With AM05, we obtain for rhombohedral Pb₃Mg₂S₃Se₂(112̄0) surface (R3̄m, no. 166) (slab thickness = 8.0 Å) an electron affinity (EA) of 3.0 eV.
With HSE06, we obtain for tetragonal In₃PAs₂(100) surface (I4̄m2, no. 119) (slab thickness = 6.4 Å) an electron affinity (EA) of 4.3 eV.
Calculations on a sheet of TiSn4S8Se2 (C2/m) (1 layer) with rev-vdW-DF2 yield an electron affinity (EA) of 6.0 eV.
Calculations on monoclinic MnAg₃F₇(010) surface (Cm, no. 8) (slab thickness = 10.6 Å) with PBEsol yield an electron affinity (EA) of 5.2 eV.
Calculations on tetragonal CaCl₂(101) surface (slab thickness = 10.4 Å) with HSEsol yield an electron affinity (EA) of 1.9 eV.
Calculations on the (110) surface of Cs3IrH6 (Fm-3m) (9.5 Å film) with HSE06 yield an electron affinity (EA) of 1.5 eV.
Calculations on monoclinic BiAgSrSe₃(010) surface (P2₁/m, no. 11) (slab thickness = 10.4 Å) with HSE06 yield an electron affinity (EA) of 3.7 eV.
Calculations on tetragonal GaNa₃I₄(100) surface (I4/mmm, no. 139) (slab thickness = 12.8 Å) with HSE12 yield an electron affinity (EA) of 2.0 eV.
Calculations on a (11-20) film of CuGdO₂ (~7 Å thick, indexed on the ordered crystal's axes, outermost Gd replaced by Ga) with PBEsol yield an electron affinity (EA) of 3.8 eV.
Calculations on a sheet of In₄S₅Br (closely spaced impurity pair) with TM (remark: doubtful) yield an electron affinity (EA) of 4.3 eV.
With HISS, we obtain for rhombohedral CuAgF₆(112̄0) surface (R3̄, no. 148) (slab thickness = 5.2 Å) an electron affinity (EA) of 8.7 eV.
Calculations on the (11-20) surface of BaMoF6 (R-3m) (3.7 Å film) with PBEsol+SOC yield an electron affinity (EA) of 4.6 eV.
Calculations on orthorhombic Zn₄MgO₅(010) surface (Immm, no. 71) (slab thickness = 4.3 Å) with HSE06 yield an electron affinity (EA) of 3.1 eV. In the lab, Zn0.8Mg0.2O (P63mc) shows an electron affinity of 3.7 eV (film, UPS and UV-vis Tauc gap).
With PBE0@PBE, we obtain for vacancy-ordered double perovskite SnCs₂Br₆(111) surface (Fm3̄m, no. 225) (slab thickness = 18.7 Å) an electron affinity (EA) of 4.1 eV.
Calculations on monoclinic BiAuCaSe₃(010) surface (P2₁/m, no. 11) (slab thickness = 8.1 Å) with r²SCAN yield an electron affinity (EA) of 3.8 eV.
Calculations on the (100) surface of YAgS2 (C2) (16.6 Å film) with LDA yield an electron affinity (EA) of 4.8 eV.